Computed values

Sr₂Pd₄ZnGe₃ (P4̄m2, No. 115) by r²SCAN → cell volume per atom 19.7 A^3/atom
MgGa₂SSe₃ (P1, No. 1) by r²SCAN → cell volume per atom 24.7 A^3/atom
Zr₂SiC (P6₃/mmc, No. 194), (0001) in-plane biaxial strain of -0.5% by GGA-PBEsol → cell volume per atom 15.7 A^3/atom
MgPb3Sn2Se6 (P3m1), -1% uniaxial strain along [11-20] by SevenNet-l3i5 (machine-learned potential) → cell volume per atom 27.7 A^3/atom
Cs₃K₂AgSb₂ (R3̄m, No. 166), (101̄0) in-plane biaxial strain of -2.4% by HSE → cell volume per atom 41.1 A^3/atom
WCo2 (C2/m) by HISS → cell volume per atom 11.6 A^3/atom
PtNiGe₂ (Pm, No. 6), (100) in-plane biaxial strain of -1.2% by GGA-PBEsol → cell volume per atom 14.6 A^3/atom
Pd₄Cd₃Ag₂ (Immm, No. 71) by GGA-PBEsol → cell volume per atom 16.4 A^3/atom
Pb2CaNSb (P4/mmm) by r²SCAN → cell volume per atom 24.8 A^3/atom
NiCu₃Al₈ (C222, No. 21), pressurized to 12 GPa by MACE-MPA-0 (machine-learned potential) → cell volume per atom 13.3 A^3/atom
silver niobium oxide (AgNbO₃) (R3̄, No. 148) by r²SCAN → cell volume per atom 13.5 A^3/atom; vs measured: AgNbO3 (Pbcm): volume 12.15 Å³/atom (292 K, diffraction)
Ge₅Si₁₀C (P3m1, No. 156), (0001) in-plane biaxial strain of +1% by PET-OMAD-S (machine-learned potential) → cell volume per atom 19.9 A^3/atom